Calculations on Ag1 Au1 Ti4 in P4/mmm with PBEsol yield an in-plane ρλ product of 17.66 10⁻¹⁶ Ω m², a c-axis resistivity scaling figure of merit (ρ0λ) of 13.72 10⁻¹⁶ Ω m², an isotropic Poisson ratio (VRH) of 0.330, a longitudinal wave speed cL in a polycrystal of 4.991 km/s, a polycrystalline transverse sound velocity of 2.513 km/s and an elastic Debye temperature θD of 328.9 K.

With LDA, we obtain for B7 N5 P2 in I-4m2 (remark: doubtful) a directional harmonic mean hole mass ⟨1/mh*⟩⁻¹ of 0.437 mₑ.

With PBEsol, we obtain for cubic antiperovskite La3AlN a density of states within about 0.2 eV of the Fermi energy of 0.543 states/eV per atom.

With HISS+SOC, we obtain for La1 Mg2 Zn2 in I4/mmm (-1% biaxial strain in the (110) plane) a density of states within about 0.2 eV of the Fermi energy of 0.605 states/eV per atom, an E_strain of 1.677 meV per atom and an average in-plane stress (σxx + σyy)/2 (tensile > 0) of -1.177 GPa.

Calculations on Al4 Sc3 Sn4 Y1 in Cm with r2SCAN yield a density ρ of 5.108 g cm⁻³, an average nearest-neighbor distance of 2.892 Å, an a-axis lattice constant of 8.267 Å, a lattice parameter b of 11.76 Å, a lattice parameter c of 5.775 Å and a β (conventional cell) of 111.0 deg.

Calculations on Li3VO4 (lithium orthovanadate) in C2/m (on the lattice of Li3TaO4) with r2SCAN yield a computed minimum direct band gap of 1.514 eV. Experiment gives unstrained Li3VO4 (Pmn21) an optical gap of 3.87 eV (single crystal, UV-visible transmission edge).

With HSE06, we obtain for Mg1 Sn3 Sr1 in I-4m2 a density of states within about 0.2 eV of the Fermi energy of 0.384 states/eV per atom.

With r2SCAN, we obtain for C6 Ta3 Ti1 V2 in P4mm a heat of formation of -0.72 eV/atom.

With HSE06, we obtain for Li1 O6 Sc2 Ta1 in R3 a heat of formation of -3.24 eV/atom.

With PBEsol, we obtain for C4 Ga1 Ta2 Ti1 in P2/m an elastic Debye temperature θD of 586.5 K.

Calculations on Mo3 Ti1 in Immm with PBEsol yield a lowest zone-centre optic mode frequency (negative when imaginary) of 190.1 cm-1.

With GW (G₀W₀@HSE06), we obtain for BaSeO4 (barium selenate) in I4_1/amd a computed band gap of 7.53 eV.

Calculations on Ru3 Sn1 Zr2 in P-3m1 with HSE06 yield a computed band gap of 0.75 eV.

Calculations on Au2GeSSe2 in Cmc21 with LC-ωPBE (remark: doubtful: it relaxed to a cell whose proportions differ from the given one's by over 8%) yield a computed minimum direct band gap of 6.594 eV.

Calculations on h-boron nitride in P6_3/mmc (-0.75% uniaxial strain along [1-100]) with rVV10 yield an E_strain of 1.327 meV per atom and a σ (uniaxial, tension positive) of -6.247 GPa.

With HSE06, we obtain for Co1 Ir1 Mg1 Zr1 in F-43m (+3% biaxial strain in the (110) plane, other dimensions held) a density of states within about 0.2 eV of the Fermi energy of 0.100 states/eV per atom, an E_strain of 32.64 meV per atom and an average in-plane stress (σxx + σyy)/2 (tensile > 0) of 10.59 GPa.